Calculations on Ba$_2$N (barium nitride) (R-3m, no. 166) with DFT-PBEsol yield a theoretical band gap of 0.00 eV. Experimentally, Ba2N (R-3m) has a band gap of 0 eV (metallic, no gap). Calculations on $\mathrm{Hg_{Al}}$ (4-fold site) in intermetallic Ba$_5$Al$_5$Sn (P-6m2, no. 187) (1/20 substitution) with r2SCAN+D3(BJ)-ATM yield a density of states within about 0.4 eV of the Fermi level of 0.359 states/eV per atom. With DFT-PBEsol, we obtain for Ti substituting for Ge in Heusler FeCo2Ge (Fm-3m) (1 in 8) a net spin moment of the cell of 41.88 μB and a largest spin moment on one atom of 2.811 μB. Calculations on an atomically thin sheet of Lu$_2$CAt$_2$ (P-3m1, no. 164) (thickness of 3 layers) with HSE06+D3 yield an electron affinity of 3.98 eV. With r2SCAN+SOC, we obtain for $\mathrm{Y_{Sr}}$ in intermetallic SrAg$_4$Zn (P3m1, no. 156) (1/9 substitution) a substitution energy of 0.27 eV. With DD-PBE0, we obtain for Cd5ZnSe5Te (P3) a theoretical widest gap near the Fermi level of 1.556 eV and a theoretical gap between filled and empty levels of 1.556 eV. Calculations on neutral $\mathrm{Pt_{Fe}}$ (site 3 of 3) in intermetallic Fe$_{14}$CoPt (Pm-3m, no. 221) (32-site supercell) with N12 yield a density of states within about 0.4 eV of the Fermi level of 0.802 states/eV per atom, a spin polarisation near the Fermi level of -24.58 %, a net spin moment of the cell of 73.62 μB and a largest spin moment on one atom of 2.612 μB. Calculations on Pb$_2$CdSeTe$_2$(11-20) (P3m1, no. 156) (film thickness 10.9 Å) with HISS yield an electron affinity of 3.71 eV. Calculations on neutral $\mathrm{S_{Sn}}$ in a sheet of NbSn$_2$S$_6$ (niobium tin sulfide) (27-site supercell) with DFT (LDA) yield a density of states within about 0.4 eV of the Fermi level of 0.289 states/eV per atom. With DFT-PBEsol, we obtain for V substituting for Se in CaSeO4 (Cmce) (1 in 4) a net spin moment of the cell of 1 μB and a largest spin moment on one atom of 0.201 μB. Calculations on intermetallic SrZnGa$_2$(0 0 1) (Cmcm, no. 63) (film thickness 13.4 Å) with r2SCAN+SOC yield a work function of 2.21 eV. Calculations on intermetallic CaAg$_3$Ga$_3$ (P2$_1$/m, no. 11) with SevenNet-l3i5 (machine-learned potential) yield a formation energy of -0.26 eV per atom. With PET-MAD-S 1.6 (machine-learned potential), we obtain for Al$_3$B$_2$P$_4$As(0 1 0) (Cm, no. 8) (film thickness 5.3 Å) a surface energy of 0.99 J/m². Calculations on neutral $\mathrm{Sc_{Ti}}$ in intermetallic ScTiMn$_4$ (F-43m, no. 216) (24-site supercell) with r2SCAN+rVV10 (remark: doubtful) yield a density of states within about 0.4 eV of the Fermi level of 0.943 states/eV per atom, a spin polarisation near the Fermi level of 17.34 %, a net spin moment of the cell of 13.07 μB and a largest spin moment on one atom of 1.323 μB. Calculations on Föppl-structure LiO with HSE03 yield a theoretical widest gap near the Fermi level of 4.373 eV and a theoretical gap between filled and empty levels of 4.373 eV. In the lab, it shows an optical gap of 3.0 eV (powder, 295 K, UV/Vis diffuse reflectance). With HSE06+D3, we obtain for an atomically thin sheet of HfW$_2$O$_8$ (hafnium tungsten oxide) (P-3m1, no. 164) (number of layers: 1) an ionization potential of 10.16 eV.